First-principles data

According to SevenNet-0 (machine-learned potential), hexagonal NiTe has an atomic volume of 18.5 A^3/atom. Experiment gives NiTe (P63/mmc) a volume of 18.45 Å³/atom (diffraction).

According to LDA, Ti$_{2}$In [I4/mmm] has an atomic volume of 17.4 A^3/atom.